Simulation summary

When hexagonal close-packed zirconium is calculated with LDA, the density of states within about 0.2 eV of the Fermi energy is 1.040 states/eV per atom.
When Al3 O6 Sc1 [No. 8] (on the lattice of ScGa3O6) is calculated with optB86b-vdW, the theoretical minimum direct band gap is 3.889 eV.
When Bi1 Cs2 Cu1 F6 [No. 225] is calculated with PBEsol+D3(BJ), the theoretical bandgap is 1.16 eV.
We ran PBE+D3(BJ) on a 2D sheet of In4 S1 Se2 Te1 (remark: doubtful) and found that its valence band maximum below the vacuum level is 5.67 eV.
When Al2 Ga1 In1 Sb4 [No. 156] (-2% biaxial strain in the (0001) plane) is calculated with PBEsol, the V/N is 29.5 Å3/atom.
When B1 In1 Sb2 [No. 160] is calculated with PBEsol, the ΔH<sub>f</sub> is 0.44 eV/atom.
We ran PBE+D3(BJ) on Cd1 O2 Sn1 [No. 129] and found that its V/N is 16.2 Å3/atom.
When ordered Cd<sub>0.5</sub>Hg<sub>0.5</sub>Te [No. 123] (-0.75% uniaxial strain along [001]) is calculated with LDA, the density of states within about 0.2 eV of the Fermi energy is 0.466 states/eV per atom, the strain energy E<sub>s</sub> is 0.474 meV/atom and the uniaxial normal stress (compression negative) is -0.796 GPa.
When ScInN2 [P4/mmm] (+1% uniaxial strain along [001]) is calculated with LDA, the unit cell dimension a is 3.178 angstrom, the c is 4.606 angstrom, the density ρ is 6.702 g/cm^3, the average nearest-neighbor distance is 2.247 angstrom, the minimum distance from N to its nearest neighbors is 2.247 angstrom and the longest N bond length in the first coordination shell is 2.303 angstrom.
When Ga2AlSb3 [P3m1] is calculated with PBEsol+D3(BJ), the electron band mass is 0.04 m_0.
When C2 Hf4 N3 Zr1 [No. 44] is calculated with TPSS, the density of states within about 0.2 eV of the Fermi energy is 0.265 states/eV per atom.
When cubic cesium silver indium bromide is calculated with AM05 (remark: doubtful: the gap is so narrow that the bands may be crossed or inverted), the theoretical minimum direct band gap is 0.078 eV. Experiment gives Cs2AgInBr6 (Fm-3m) an optical gap of 2.36 eV (powder, diffuse reflectance).